LDA predicts that tetragonal SnZn₈ (I4/mmm) has an E_form of 0.09 eV/atom.

LDA gives monoclinic ordered CuSr₀.₅Ca₀.₅MgSiN₃ (C2) (remark: doubtful: it includes the strain energy of another functional's geometry) an E_form of -1.17 eV/atom.

r2SCAN+rVV10 gives orthorhombic ZnMg₂Te₃ (Immm) an E_form of -0.71 eV/atom.

TPSS gives tetragonal WRuO₄ (I4₁md) (remark: doubtful: it includes the strain energy of another functional's geometry) an E_form of -1.55 eV/atom.

PBEsol gives Ba2Pt2Pd2P3 (I-4m2) an E_form of -0.90 eV/atom.

HSE06 predicts that trigonal CdBa₂Br₆ (P3̄1m) (remark: doubtful: it includes the strain energy of another functional's geometry) has an E_form of -1.93 eV/atom.

WC gives hexagonal RuNbGe (P6̄m2) an E_form of -0.40 eV/atom.

SOGGA11 predicts that Zr3Al4 (Immm) has an E_form of -0.49 eV/atom.

r2SCAN predicts that tetragonal AuCuK₂Br₆ (I4/mmm) has an E_form of -1.11 eV/atom.

PET-OMAD-S (machine-learned potential) predicts that In2GaAl2As5 (I-4m2) has an E_form of -0.30 eV/atom.

LDA predicts that hexagonal GeS₂ (germanium(IV) sulfide) (P6₃/mmc) (remark: doubtful: it includes the strain energy of another functional's geometry) has an E_form of -0.04 eV/atom. Experiment gives GeS2 (P21/c) a formation enthalpy of -125 kJ/mol, or -0.431 eV per atom (at 298 K, by fluorine bomb calorimetry).

BEEF-vdW gives hexagonal ordered InSb₀.₅As₀.₅ (P6̄m2) an E_form of 0.05 eV/atom.

PET-MAD-S 1.6 (machine-learned potential) gives orthorhombic PbFBr (Cmcm) (initial space group P21/m) (remark: doubtful: it includes the strain energy of another functional's geometry) an E_form of -1.88 eV/atom.

LDA predicts that Cd4SnSiO8 (P2/m) (remark: doubtful: it includes the strain energy of another functional's geometry) has an E_form of -1.76 eV/atom.

r2SCAN predicts that orthorhombic AlGa₃N₃P (Imm2) (Cm-ordered, unlike-pair fraction 42%) has an E_form of -0.58 eV/atom.

MS2 predicts that CuInSn2O6 (R3) (remark: doubtful: it includes the strain energy of another functional's geometry) has an E_form of -1.55 eV/atom.